{"compound": "Ti2TaGe6", "space_group": "C222, orthorhombic", "method": "HISS", "theoretical VBM–CBM gap [eV]": 0.00}
{"compound": "CaHfN2", "space_group": "R-3m", "system": "P substituting for N, 1 in 14", "method": "r2SCAN+D3(BJ)-ATM", "theoretical largest gap near E_F [eV]": 0.669, "theoretical HOMO-LUMO gap [eV]": 0.669}
{"compound": "Ca2IrPdZn", "space_group": "Imm2", "system": "(100) surface, 4.2 Å film", "method": "PBEsol", "electronic DOS in a window of about ±0.2 eV centered on the Fermi energy [states/eV per atom]": 0.569}
{"compound": "CoIn8", "space_group": "P-62m", "system": "(10-10) surface, 6.7 Å film", "method": "LDA", "remark": "doubtful", "electronic DOS in a window of about ±0.2 eV centered on the Fermi energy [states/eV per atom]": 0.742}
{"compound": "Y6As2PTe3", "space_group": "P-1, triclinic", "system": "selenium substituting for tellurium (site 2 of 2), 1 of 9 replaced", "method": "SCAN+rVV10", "electronic DOS in a window of about ±0.4 eV centered on the Fermi energy [states/eV per atom]": 0.335}
{"compound": "RhCu2In", "space_group": "I-4m2, tetragonal", "system": "neutral copper-on-rhodium antisite, pure-element reservoirs, 32-atom supercell", "method": "PET-OMAD-S (machine-learned potential)", "formation energy [eV]": 0.63}
{"compound": "ZnP2", "space_group": "Pna21", "method": "PBEsol", "photon energy at which the absorption coefficient reaches 10 μm⁻¹ [eV]": 2.237, "reflectance at 589 nm [%]": 36.84, "refractive index at a wavelength of 589 nm": 4.059, "imaginary refractive index (589 nm)": 0.331, "refractive index at a wavelength of 193 nm": 1.578, "imaginary refractive index (193 nm)": 2.712, "experimental value": "ZnP2 (P41212): refractive index 3.115 (single crystal, at 632.8 nm, along c, 293 K)"}
{"compound": "SiTe2", "system": "atomically thin sheet", "method": "TPSS", "ionisation energy [eV]": 5.23}
{"compound": "(001) B1 PuSb surface", "system": "film thickness 12.3 Å", "method": "HSE06", "electronic DOS in a window of about ±0.2 eV centered on the Fermi energy [states/eV per atom]": 0.129, "spin polarization near E_F [%]": 69.27, "maximum site-projected spin moment [μ_B]": 4.874}
{"compound": "YPdGe2", "space_group": "P21/m", "system": "Zr substituting for Y, 1 in 8", "method": "HSE06", "substitution energy [eV]": 1.21}
{"compound": "Ge5Si3", "space_group": "Pm, monoclinic", "system": "neutral silicon vacancy defect (site 2 of 3), 32-site supercell", "method": "PBEsol", "theoretical HOMO-LUMO gap [eV]": 0.000}
{"compound": "BiSbSe3", "system": "atomically thin sheet", "method": "HSE06@PBE", "CBM depth below vacuum [eV]": 4.83}
{"compound": "HfZrN2O", "space_group": "I4mm, tetragonal", "method": "PBEsol", "remark": "doubtful: it relaxed to a cell whose proportions differ from the given one's by over 8%", "ΔH_mix relative to Hf2N2O (I4/mmm) and Zr2N2O (I4/mmm) [meV/atom]": 0.614}
{"compound": "MoCr4Pt", "space_group": "F-43m, cubic", "system": "manganese substituting for chromium, 1 of 16 replaced", "method": "BEEF-vdW", "substitution energy [eV]": -0.23}
{"compound": "Y6P5As", "space_group": "C2/m", "system": "(010) surface, 6.0 Å film", "method": "GAM", "remark": "doubtful: it includes the strain energy of another functional's geometry", "specific surface energy [J/m^2]": 1.50}
{"compound": "RhCo7", "space_group": "P-6m2", "system": "Ru substituting for Co (site 2 of 3), 1 in 21", "method": "PBEsol", "unit-cell parameter a [angstrom]": 5.020, "lattice constant c [angstrom]": 4.023, "average distance from the impurity site to the 12 nearest atoms [angstrom]": 2.518, "ΔV_atom/V_atom [%]": 0.828}
{"compound": "CaZn3In4N4", "space_group": "I4mm, tetragonal", "method": "AM05", "remark": "doubtful: it includes the strain energy of another functional's geometry", "E_f [eV atom⁻¹]": 0.09}
{"compound": "In4Ga2AsSb5", "space_group": "P3m1, trigonal", "system": "tin substituting for indium (site 2 of 4), 1 of 12 replaced", "method": "r2SCAN+rVV10", "remark": "doubtful", "substitution energy [eV]": 0.70}
{"compound": "HgIn2PbBr4", "space_group": "C2/m, monoclinic", "method": "HSE06", "theoretical VBM–CBM gap [eV]": 1.61}
{"compound": "(11-20) SrNiF6 surface", "space_group": "R-3m, rhombohedral", "system": "film thickness 10.7 Å", "method": "r2SCAN+rVV10", "specific surface energy [J/m^2]": 0.41}
{"compound": "(110) Sr4CaTe5 surface", "space_group": "I4/mmm, tetragonal", "system": "film thickness 6.6 Å", "method": "HSE06", "specific surface energy [J/m^2]": 0.28}
{"compound": "Co2AgCu2Al5", "space_group": "Cm, monoclinic", "method": "HISS", "remark": "doubtful: the average over energy may be far from the value at the Fermi level itself, and can even change the other way", "electronic DOS in a window of about ±0.4 eV centered on the Fermi energy [states/eV per atom]": 0.217}
{"compound": "Pb2Sn2SeTe3", "space_group": "Cm, monoclinic", "method": "PET-OMat-S (machine-learned potential)", "mean atomic volume [A^3/atom]": 32.9}
{"compound": "Y2Te3", "space_group": "Fddd", "system": "(010) surface, 12.1 Å film", "method": "AM05", "remark": "doubtful: it includes the strain energy of another functional's geometry", "specific surface energy [J/m^2]": 0.39}
{"compound": "(110) CoCu3Al surface", "space_group": "I4mm, tetragonal", "system": "film thickness 5.6 Å", "method": "LDA", "net magnetic moment μ [μ_B/atom]": 0.31}
{"compound": "BiAs2SbSe2Te4", "space_group": "Pm, monoclinic", "method": "rev-vdW-DF2", "E_f [eV atom⁻¹]": -0.10}
{"compound": "(100) α-YSF surface", "space_group": "P4/nmm, tetragonal", "system": "film thickness 3.7 Å", "method": "r2SCAN+D3(BJ)+SOC", "theoretical VBM–CBM gap [eV]": 3.61}
{"compound": "(100) YFeF6 surface", "space_group": "C2/m, monoclinic", "system": "film thickness 5.2 Å", "method": "PBEsol+DMFT", "highest long-lived on-site d-electron moment in the paramagnetic (PM) phase [μ_B]": 4.802, "largest instantaneous d-shell magnetic moment [μ_B]": 4.820}
{"compound": "MoCr", "system": "(110) film, about 10 Å thick, with W for the outermost Cr", "method": "r2SCAN", "electron work function [eV]": 5.04}
{"compound": "MgSiO3 post-perovskite", "space_group": "Cmcm", "system": "(110) surface, 5.2 Å film", "method": "PBEsol", "specific surface energy [J/m^2]": 1.06}
{"compound": "LiVN2", "space_group": "I-42d", "system": "neutral Li vacancy, 40-atom cell", "method": "r2SCAN", "net spin magnetic moment per cell [μ_B]": 1, "maximum site-projected spin moment [μ_B]": 0.093}
{"compound": "NbV2Ga2", "space_group": "C2/m, monoclinic", "method": "r2SCAN-L", "remark": "doubtful: it includes the strain energy of another functional's geometry", "E_f [eV atom⁻¹]": -0.20}